With DFT (PBEsol), we obtain for MgGaTe2I (space group P2/m) an atomic volume of 31.3 Å³/atom.
With DFT (PBEsol), we obtain for Pt (space group Fm-3m) a DOS near EF (about ±0.2 eV) of 1.798 states/eV per atom, an average Fermi velocity of 4.331 10⁵ m/s, a Voigt–Reuss–Hill shear modulus of 65.62 GPa, a modulus of elasticity (Hill average) of 183.1 GPa, a c11 of 357.5 GPa and a c12 of 256.5 GPa. Experiment gives it a shear modulus of 61 GPa (polycrystal, 291 K, pure, cast), a Young's modulus of 168 GPa (fcc), a C11 of 347 GPa (cubic, single crystal, 298 K) and a C12 of 250.7 GPa (cubic, single crystal).
With GFN1-xTB (tight binding), we obtain for wurtzite InN (space group P63mc) (-0.75% biaxial strain in the (0001) plane) a ΔE vs. the undeformed cell of 0.811 meV atom⁻¹ and an avg. in-plane stress (+ = tension) of -1.003 GPa.
Calculations on CsKHCl (space group P4mm) (+2.4% uniaxial strain along [001], other dimensions held) with DFT-LDA (remark: doubtful) yield a hole eff. mass (directional harmonic avg.) of 1.102 m₀.
With MACE-MPA-0 (machine-learned potential), we obtain for Sn3Ge3Si4 (space group No. 44) (ε_biax = +0.75% in the (001) plane) an atomic volume of 25.4 Å³/atom.
Calculations on NaCdC12 (space group No. 191) with GFN1-xTB (tight binding) yield a lowest ω_opt(Γ) (< 0 if imaginary) of 18.37 cm^-1.
Calculations on Al3As2Sb (space group No. 156) (-1.5% axial strain in the [0001] direction) with GW (G0W0@PBE) yield a theoretical bandgap of 1.33 eV.
With DFT (PBE), we obtain for VN (space group No. 194) (ε_biax = +1.5% in the (0001) plane) a DOS near EF (about ±0.2 eV) of 0.432 states/eV per atom, a ΔE vs. the undeformed cell of 7.965 meV atom⁻¹ and an avg. in-plane stress (+ = tension) of 9.739 GPa.
With RPBE+D3, we obtain for Ga3AlS6 (space group No. 8) an electron effective mass of 0.19 m₀.
With DFT (PBEsol), we obtain for BiSi2NbO8 (space group No. 119) (+2.25% axial strain in the [001] direction) an atomic volume of 11.9 Å³/atom.
Calculations on Mg2Ni3Ga (space group No. 166) (uniaxial [1-100] strain of +4.5%, laterally clamped) with SevenNet-l3i5 (machine-learned potential) yield a ΔE vs. the undeformed cell of 14.01 meV atom⁻¹ and a tension-positive uniaxial stress of 6.889 GPa.
Calculations on SiSn (space group No. 21) with DFT-LDA yield a heat of formation of 0.31 eV atom⁻¹.
With PET-OMat-S (machine-learned potential), we obtain for Ba2TiSnO6 (space group No. 123) (+3% axial strain in the [110] direction) an atomic volume of 14.2 Å³/atom.
With PET-OMat-S (machine-learned potential), we obtain for Ti2NbPt (space group No. 225) an atomic volume of 16.1 Å³/atom.
With r2SCAN meta-GGA, we obtain for InAlSb2 (space group No. 115) (under 4 GPa) a theoretical lowest direct band-gap energy E_dir of 1.420 eV.
Calculations on NbO2 (space group I41/amd) (-1.5% uniaxial strain along [001]) with DFT (PBEsol) yield an a-axis length of 4.005 angstrom, a unit-cell parameter c of 8.582 angstrom, a D_calc of 6.027 g/cc, an average nearest-neighbor distance of 2.003 angstrom, a smallest first-neighbour distance of oxygen of 2.003 angstrom and a maximum first-shell O–neighbour separation r_max of 2.125 angstrom. As measured, unstrained NbO2 (tetragonal, I41/a) has a density of 5.9 g/cm³ (theoretical density).
With PBE+SOC, we obtain for a sheet of WMo3SSe7 (+1% biaxial strain in its plane) (remark: doubtful) an ionization potential of 5.35 eV.
Calculations on CsSnBrI2 perovskite (space group No. 123) with r2SCAN meta-GGA yield an atomic volume of 45.7 Å³/atom.
With DFT (PBEsol), we obtain for Pb2GeSe3 (space group P-3m1) (remark: without LO-TO splitting) a highest Γ-point phonon frequency of 167 cm^-1.
Calculations on orthorhombic GeSe with rev-vdW-DF2 yield an atomic volume of 23.6 Å³/atom. In experiments on GeSe (Pnma), the volume is 22.91 Å³/atom (diffraction).
Calculations on FeNbO2F2 (space group No. 74) with PBE+U yield a largest atomic spin magnetic moment of 3.770 μB.
Calculations on Ca2TiSiO6 (space group No. 123) (-0.5% axial strain in the [110] direction) with DFT (PBE) yield a theoretical bandgap of 1.78 eV.
Calculations on Si7C6Ge (space group No. 8) with r2SCAN meta-GGA yield an a-axis length of 10.89 angstrom, a lattice parameter b of 3.200 angstrom, a unit-cell parameter c of 9.777 angstrom, a D_calc of 3.347 g/cc, an average nearest-neighbor distance of 1.855 angstrom and an angle β between the conventional lattice vectors a and c of 96.50 deg.
Calculations on Ga2Al2GeO8 (space group No. 8) with SevenNet-l3i5 (machine-learned potential) yield an atomic volume of 10.8 Å³/atom.